DFT results

[SCAN] cubic Cd3ZnTe4 (space group P-43m): V/N = 32.7 Å^3/atom
[GGA-PBEsol] tetragonal GdMnRuGe2 (space group I-4m2) (remark: not the ground state): V/N = 17.0 Å^3/atom
[PET-OMAD-S (machine-learned potential)] NiAs-type beryllium telluride (space group P6_3/mmc), at 20 GPa: V/N = 15.5 Å^3/atom
[GGA-PBEsol] L10 CoPt, -2.25% biaxial strain in the (001) plane: V/N = 12.6 Å^3/atom [experiment: unstrained CoPt (P4/mmm): volume = 13.34 Å³/atom (diffraction)]
[PET-MAD-S 1.6 (machine-learned potential)] cubic CuIn3 (space group Pm-3m): V/N = 21.4 Å^3/atom
[GGA-PBEsol] rhombohedral In3Ga2As2Sb3 (space group R3m): V/N = 29.8 Å^3/atom
[r²SCAN+SOC] hexagonal BaAg2Ga3 (space group P6/mmm): V/N = 21.4 Å^3/atom
[PET-OMAD-S (machine-learned potential)] MgZnPt3Si (space group R3m): V/N = 15.5 Å^3/atom
[r²SCAN] rhombohedral CdHg2Zn2Se5 (space group R3m): V/N = 26.6 Å^3/atom
[GGA-PBEsol] tetragonal SnBi2Se2Te2 (space group I-4m2): V/N = 30.7 Å^3/atom
[rev-vdW-DF2] monoclinic Nb2SnReSe8 (space group Cm), +1.5% uniaxial strain along [010]: V/N = 22.7 Å^3/atom
[EAM (force field)] cubic TaNi (space group Pm-3m): V/N = 13.9 Å^3/atom